| compound | symmetry | functional | volume per atom [Å3/atom] | expt. |
|---|---|---|---|---|
| MgHg2Se3 | Cm | N12 | 28 | - |
| orthorhombic IrSbS | Pca2$_{1}$, orthorhombic | r2SCAN | 19 | volume 18.23 Å³/atom (diffraction) |
| monoclinic HfO$_{2}$ | C2/m, monoclinic | PBEsol | 14 | HfO2 (P21/c): volume 11.53 Å³/atom (diffraction) |
| Hf3Se4Te2 | C2/m | HSE06+D3 | 28 | - |
| tetragonal Ni$_{3}$B | I$\bar{4}$, tetragonal | PBEsol | 9 | Ni3B (Pnma): volume 9.48 Å³/atom (293 K, diffraction) |
| tetragonal Pd$_{4}$Ni$_{5}$ | I4/mmm, tetragonal | PBEsol | 12 | - |
| ordered In0.1Ga0.1Al0.8As0.8Sb0.2 | Pm, #6 | HSE06 | 25 | - |
| hexagonal W$_{2}$MoCrN$_{4}$ | P$\bar{6}$m2, hexagonal | r²SCAN+rVV10 | 10 | - |
| Y6Ru8BiSb | P2/m | r2SCAN | 19 | - |
| tetragonal ZrNi$_{5}$Al$_{4}$ | P4/mmm, tetragonal | r²SCAN+rVV10 | 12 | - |
| Co5Al3Ga3 | Imm2 | r2SCAN | 12 | - |
| YScRhPd | Imm2 | BEEF-vdW | 19 | - |